First-principles data

Task: estimate the DFT-r2SCAN result for AgHgS (P21/c).
Answer: B0 22 GPa

Q: What does r2SCAN+rVV10 give for trigonal titanium(IV) carbonate (P-3)?
A: The B0 is 43 GPa.

Q: What does DFT-r2SCAN give for tetragonal ordered CoGa0.5Al0.5 (P4/mmm)?
A: The B0 is 184 GPa.

Measurements on CsSCN (Pnma) find a bulk modulus of 13.2 GPa (adiabatic).
Task: estimate the DFT-r2SCAN result for CsSCN (Pnma).
Answer: B0 13 GPa

Q: What does DFT-r2SCAN give for orthorhombic magnesium nickel phosphide (MgNi2P) (Pnma)?
A: The B0 is 149 GPa.

Q: What does DFT-r2SCAN give for triclinic Ta3Ni7 intermetallic (P-1)?
A: The B0 is 242 GPa.

Task: estimate the DFT-r2SCAN result for Ba2Zn2(PO4)2(SeO3) (P21/c).
Answer: B0 54 GPa

In experiments on PbO2 (Pbcn), the bulk modulus is 141 GPa (II).
Q: What does DFT-r2SCAN give for scrutinyite (lead dioxide)?
A: The B0 is 125 GPa.